{"formula": "monoclinic MgNiP₂O₇", "sg": "P2₁", "xc": "r2SCAN+U", "shear modulus [GPa]": 46, "elastic modulus [GPa]": 113}
{"formula": "tetragonal HfTaNb₂C₂N₂", "sg": "I4/mmm", "xc": "r2SCAN", "computed energy band gap [eV]": 0.00}
{"formula": "BaSrPH", "sg": "P21/c", "case": "(102) surface", "xc": "r2SCAN+rVV10", "surface energy [J/m^2]": 0.58}
{"formula": "trigonal ZnB₄N₄", "sg": "P3̄m1", "xc": "r2SCAN, from the optical spectrum", "intraband plasma energy ħω_p [eV]": 3.06}
{"formula": "wurtsalt ZnZrN₂", "xc": "r2SCANh", "heat of formation [eV/atom]": -1.15}
{"formula": "tetragonal Fe₂OsBe₂Si₃", "sg": "P4/mmm", "xc": "r2SCAN", "shear modulus [GPa]": 176, "elastic modulus [GPa]": 414}
{"formula": "Ir3Ge2Te", "sg": "Pnma", "case": "(011) surface", "xc": "r2SCAN+rVV10", "work function φ [eV]": 4.69}
{"formula": "fluorite-type copper dialuminide", "sg": "Fm3̄m", "xc": "r2SCAN", "ρ(300 K) for 8 nm × 8 nm wire from r2SCAN [uOhm cm]": 12.6}
{"formula": "cubic BaSrHgSn", "sg": "F4̄3m", "xc": "r2SCAN", "total magnetic moment per atom [Bohr magnetons per atom]": 0.00}
{"formula": "hexagonal barium manganite (BaMnO₃)", "sg": "P6₃cm", "experimental value": "volume 13.46 Å³/atom (diffraction)", "xc": "r2SCAN+U, at 300 K with vibrations", "vibrationally corrected r²SCAN+U equilibrium volume at room temperature [Å^3/atom]": 13.95}
{"formula": "tetragonal ZnPtS₂", "sg": "P4₂/mmc", "xc": "r2SCAN", "heat of formation [eV/atom]": -0.66}
{"formula": "TlCu3Sc2S5", "sg": "Cmcm", "case": "(130) surface", "xc": "r2SCAN", "surface energy [J/m^2]": 0.40}
{"formula": "ZnGaAl2", "sg": "P4/mmm", "case": "(311) surface", "xc": "r2SCAN+rVV10", "work function φ [eV]": 4.34}
{"formula": "NaCaMgSbO", "sg": "Pmmm", "xc": "r2SCAN+rVV10", "total magnetic moment per atom [Bohr magnetons per atom]": 0.00}
{"formula": "tetragonal PbVO₃", "sg": "I4/m", "case": "double counting: following, bands: r2scan, kelvin: 600, wavelength: 633", "xc": "r2SCAN+DMFT at 600 K with no U on the anions", "reflectance at a wavelength of 633 nm from dynamical mean-field theory [%]": 19, "DMFT absorption coefficient at 633 nm [per μm]": 3.2, "E(α = 5 μm⁻¹) in DMFT (insulator) [eV]": 3.1, "fraction of incident solar energy absorbed by the 200 nm insulating layer in DMFT [%]": 51}
{"formula": "anti-CdCl2-type diyttrium carbide", "case": "(101̄4) surface", "experimental value": "Y2C (R-3m): work function 2.9 eV (polycrystal, photoelectron spectroscopy)", "xc": "r2SCAN+D4", "work function φ [eV]": 2.73}
{"formula": "tetragonal Hg₂GeTe₄", "sg": "I4̄", "case": "temperature: 600, bands: hse06, carriers: holes, doping: 19", "xc": "AMSET without the carriers' screening of phonons (r2SCAN's bands fitted to HSE06's, with spin-orbit coupling)", "AMSET-calculated hole mobility μ_h at 600 K [cm2/V·s]": 40, "μ_h (AMSET, 600 K, second-best axis) [cm2/V·s]": 40, "relative contribution of polar optical phonons to hole scattering in the pure crystal at 600 K [%]": 93, "polar optical phonon scattering rate of holes in the pure crystal at 600 K [per ps]": 89.9, "AMSET carrier mobility at a p-type doping level of 10¹⁹ cm⁻³ and T = 600 K [cm2/V·s]": 35, "σ (p = 10¹⁹ cm⁻³, 600 K, AMSET) [S/cm]": 56}
{"formula": "PbTiTeO6", "sg": "Pna21", "xc": "r2SCAN", "shear modulus [GPa]": 76, "elastic modulus [GPa]": 192}
{"formula": "rhombohedral BeV₄Se₇S", "sg": "R3m", "case": "temperature: 300", "xc": "Boltzmann equation in r2SCAN", "average relative linewidth ⟨Γ/ω⟩ at room temperature from the r2SCAN phonon Boltzmann equation [%]": 0.96, "r2SCAN BTE coherent share of κ_lat at room temperature [%]": 1.09}
{"formula": "orthorhombic silver aluminium selenide (AgAlSe₂)", "sg": "Pna2₁", "case": "temperature: 300", "xc": "HSE06", "lattice thermal cond. κ_latt ∥ c (T = 300 K, HSE06, Boltzmann eq.) [W/(m·K)]": 1.11}
{"formula": "trigonal ScIn₃Ga₆O₁₂N₂", "sg": "P3m1", "xc": "r2SCAN", "mass per unit volume [g/cc]": 6.23, "energy above the convex hull of competing phases [meV per atom]": 18, "cohesive energy (E_coh) [eV/atom]": 4.94}
{"formula": "tetragonal Tl₈SeSBr₄", "sg": "I4̄", "xc": "r2SCAN", "mass per unit volume [g/cc]": 7.39, "energy above the convex hull of competing phases [meV per atom]": 51, "cohesive energy (E_coh) [eV/atom]": 2.67}
{"formula": "kesterite Cu₂BeSnSe₄", "xc": "HSE06", "computed energy band gap [eV]": 1.20}
{"formula": "monoclinic BeSnAsP", "sg": "Cc", "xc": "HSE06", "volume per atom [Å^3/atom]": 20.9}
{"formula": "rhombohedral Na₂SnGeI₃Br₃", "sg": "R3", "case": "(112̄0) surface", "xc": "r2SCAN+rVV10", "surface energy [J/m^2]": 0.19}
{"formula": "triclinic Li₅Ti₄Nb₅SiO₂₅", "sg": "P1", "xc": "r2SCAN", "total magnetic moment per atom [Bohr magnetons per atom]": 0.00}
{"formula": "orthorhombic NiPd₃O₄", "sg": "Cmmm", "xc": "r2SCAN+U", "heat of formation [eV/atom]": -0.75}
{"formula": "orthorhombic Nb₃Ga", "sg": "Cmcm", "xc": "PBEsol", "total magnetic moment per atom [Bohr magnetons per atom]": 0.00}
{"formula": "cubic Zr₇MnCo₁₂CuSn₇", "sg": "F4̄3m", "xc": "PBEsol", "remark": "the magnetic order is undecided", "largest atomic magnetic moment [Bohr magnetons]": 2.66, "magnetization [T]": 0.11, "spin polarization ratio at the Fermi energy (absolute value) [%]": 96, "energy by which FM order is favored over the best competing order [meV per magnetic atom]": -4}
{"formula": "tetragonal CaRe₄B₄", "sg": "P4₂/n", "xc": "r2SCAN", "heat of formation [eV/atom]": -0.34}
{"formula": "tetragonal LiHg₂InTe₄", "sg": "I4̄", "case": "temperature: 600, bands: hse06, carriers: holes, doping: 19", "xc": "r2SCAN's bands fitted to HSE06's (with spin-orbit coupling)", "energy gap E_g of the band structure used, at the HSE06+SOC level [eV]": 0.88}
{"formula": "tetragonal CdZnTe₂", "sg": "P4̄m2", "xc": "G0W0@r2SCAN (with r2SCAN's spin-orbit coupling added)", "computed minimum direct band gap (G0W0+SOC) [eV]": 1.80, "computed G0W0+SOC direct–fundamental gap difference [eV]": 0.00}